ordered In0.5Ga0.5Se, 2D slab
functional: PET-MAD-S 1.6 (machine-learned potential)
formation energy: -0.7 eV per atom

ellisite (Tl3AsS3)
functional: MACE-MPA-0 (machine-learned potential)
formation energy: -0.3 eV per atom

CsCl-type cesium iodide
functional: PBE+D3(BJ)
remark: doubtful: it includes the strain energy of another functional's geometry
formation energy: -1.8 eV per atom
experimental value: formation enthalpy = -336.7 kJ/mol, or -1.745 eV/atom (B2, 298 K)

indium gallium aluminum nitride InGaAlN3 [Cm]
functional: r2SCAN
remark: doubtful: it includes the strain energy of another functional's geometry
formation energy: -0.7 eV per atom

Co-Os compound CoOs5 [R32]
functional: PET-OMat-S (machine-learned potential)
formation energy: 0.0 eV per atom

RbC2N3 [Pbcm]
functional: PW91
remark: doubtful: it includes the strain energy of another functional's geometry
formation energy: -0.1 eV per atom

NbWMoC3 [Amm2]
functional: PET-OMat-S (machine-learned potential)
formation energy: -0.2 eV per atom

Ba2AlTaO6 [Fm-3m]
functional: MACE-MPA-0 (machine-learned potential)
formation energy: -3.1 eV per atom

tantalum tungsten carbide Ta3W2C5 [Immm]
functional: PBEsol
formation energy: -0.3 eV per atom

ordered CdSnAs0.5P1.5 [C2]
functional: LDA
formation energy: -0.1 eV per atom

CdZnNCl [R3m]
functional: PBEsol
formation energy: -0.2 eV per atom

SnGeTe2 [Cm]
functional: PBEsol
formation energy: -0.2 eV per atom

bismuth bromide (BiBr3) [C2/m]
functional: MS2
remark: doubtful: it includes the strain energy of another functional's geometry
formation energy: -0.8 eV per atom
experimental value: BiBr3 (P21/c): formation enthalpy = -276 kJ/mol, or -0.715 eV per atom (at 298 K)

ordered Cd0.2Mg0.2Zn0.6O [Cm]
functional: PBE
formation energy: -1.6 eV per atom

ordered Ba1.5Sr0.5ScNbO6 [P4mm]
functional: revPBE
remark: doubtful: it includes the strain energy of another functional's geometry
formation energy: -3.1 eV per atom

lead tin selenide Pb3Sn2Se5 [C2/m]
functional: LAK
remark: doubtful: it includes the strain energy of another functional's geometry
formation energy: -0.5 eV per atom

ordered Ge0.25Si0.75O2 [Cmmm]
functional: r2SCAN
remark: doubtful: it includes the strain energy of another functional's geometry
formation energy: -2.6 eV per atom

ordered Bi2Se0.5S2.5 [Pm]
functional: r2SCAN+D4
formation energy: -0.5 eV per atom

cesium gallium telluride CsGaTe2 [C2/c]
functional: PET-OMat-S+D3(BJ) (machine-learned potential)
formation energy: -0.7 eV per atom

ordered GeS0.25Te0.625Se0.125, 2D slab
functional: PET-MAD-S 1.6 (machine-learned potential)
remark: doubtful: it relaxed to a cell whose proportions differ from the given one's by over 8%
formation energy: 0.0 eV per atom

Ta3NbV2N6 [P321]
functional: PET-OMAD-S (machine-learned potential)
formation energy: -1.2 eV per atom

Mg3Zn2O5 [Immm]
functional: r2SCAN
formation energy: -2.4 eV per atom

cesium rubidium sulfide CsRbS3 [Cmc2_1]
functional: SevenNet-l3i5 (machine-learned potential)
formation energy: -0.8 eV per atom

NbW3S4Se4 [Cm], 2D slab, 1 layer
functional: r2SCAN+D3(BJ)
formation energy: -0.8 eV per atom